Computed values

r²SCAN gives Ba2MnP2O8 (C2/m) (+1.6% biaxial strain in the (001) plane) an atomic volume of 16.8 A^3/atom. In the lab, unstrained Ba2MnP2O8 (P21/c) shows a volume of 14.89 Å³/atom (diffraction).
r²SCAN gives Cu4Ge2TeSSe4 (Cm) (-1% biaxial strain in the (010) plane) an atomic volume of 21.5 A^3/atom.
PET-OMat-S (machine-learned potential) predicts that tetragonal LaTaO4 (I41/a, No. 88) (15 GPa) has an atomic volume of 12.8 A^3/atom. Experiment gives LaTaO4 (Cmc21) at ambient pressure a volume of 13.70 Å³/atom (diffraction).
vdW-DF3-opt2 gives rhombohedral LiRuSe3 (R-3, No. 148) an atomic volume of 19.5 A^3/atom.
BLYP predicts that cubic Rb3MnH6 (Fm-3m, No. 225) has an atomic volume of 17.8 A^3/atom.
PET-OMat-S (machine-learned potential) gives orthorhombic AgCuAl3 (Imm2, No. 44) an atomic volume of 15.5 A^3/atom.
r²SCAN gives Hf2ZrGeO8 (Pm) an atomic volume of 19.2 A^3/atom.
SevenNet-0 (machine-learned potential) gives rhombohedral ordered ZnSe0.8Te0.2 (R3m, No. 160) an atomic volume of 24.7 A^3/atom.
PET-OMat-S (machine-learned potential) gives NaLiSc2S4 (P3m1) an atomic volume of 19.5 A^3/atom.
rev-vdW-DF2 gives monoclinic GeS3 (P21/m, No. 11) an atomic volume of 21.9 A^3/atom.
PBEsol gives orthorhombic Co2NiPtAl4 (Pmm2, No. 25) an atomic volume of 12.2 A^3/atom.
HSE06 gives monoclinic Al8C2S7O (Cm, No. 8) (-1.5% (010) biaxial strain) an atomic volume of 18.2 A^3/atom.
MACE-MPA-0 (machine-learned potential) gives hcp Cr (P63/mmc) an atomic volume of 12.2 A^3/atom. As measured, Cr (Im-3m) has a volume of 11.99 Å³/atom (diffraction).
PBEsol gives tetragonal Ti2Ta5 (I4/mmm, No. 139) (-2.4% (100) biaxial strain) an atomic volume of 17.0 A^3/atom.
MACE-MPA-0 (machine-learned potential) gives trigonal Cd5ZnS3Se3 (P3m1, No. 156) an atomic volume of 27.1 A^3/atom.
r²SCAN predicts that anti-CdI2-type CTa2 (5 GPa) has an atomic volume of 13.6 A^3/atom. In experiments on CTa2 (P-3m1) at ambient pressure, the volume is 13.77 Å³/atom (293 K, diffraction).